Ti3O5 [C2/m], +1% biaxial strain in the (100) plane, other dimensions held | GFN1-xTB (tight binding) | DOS within ~0.4 eV of EF 0.900 states/eV per atom | energy relative to the unstrained structure 2.749 meV/atom | mean biaxial stress (tension positive) 3.019 GPa
HfZrCl6 [#149], at p = 6 GPa | PW91 | DOS within ~0.2 eV of EF 0.679 states/eV per atom
Hg2MgSTe2 [Imm2], +2% uniaxial strain along [100] | MACE-MPA-0 (machine-learned potential) | mean atomic volume 33 A^3/atom
CuFeMn2O6 [R3] | PBE | total magnetic moment per atom 0.1 μB per atom
CaGa2C2 [#10] | LDA | DOS within ~0.2 eV of EF 0.328 states/eV per atom
RuCoIrPdSi8 [#25] | PBE (remark: doubtful: it includes the strain energy of another functional's geometry) | formation energy per atom -0.3 eV atom⁻¹
α-GeSe [#62] | rev-vdW-DF2 | mean atomic volume 24 A^3/atom; vs experimental value: volume = 22.57 Å³/atom (diffraction)
Hf2S3Se [P3m1], -1.5% biaxial strain in the (0001) plane | HSE06 | computed VBM–CBM gap 0.9 eV
AlB3P4 [P-43m] | GFN1-xTB (tight binding) | polycrystalline shear modulus in the Voigt-Reuss-Hill approximation 76.59 GPa | VRH-averaged elastic modulus E 190.5 GPa | elastic modulus C11 206.9 GPa | elastic modulus C12 82.23 GPa | elastic modulus C44 87.89 GPa
Ru3Ir [#25] | PBEsol (remark: doubtful) | ⟨vF⟩ 5.326 10⁵ m/s
Co3Au5 [#99] | r2SCAN | DOS within ~0.2 eV of EF 0.529 states/eV per atom | spin polarization around the Fermi energy -44.66 % | maximum site-projected spin moment 2.143 μ_B
Pt2Sn [#194], at p = 20 GPa | WC | DOS within ~0.2 eV of EF 0.394 states/eV per atom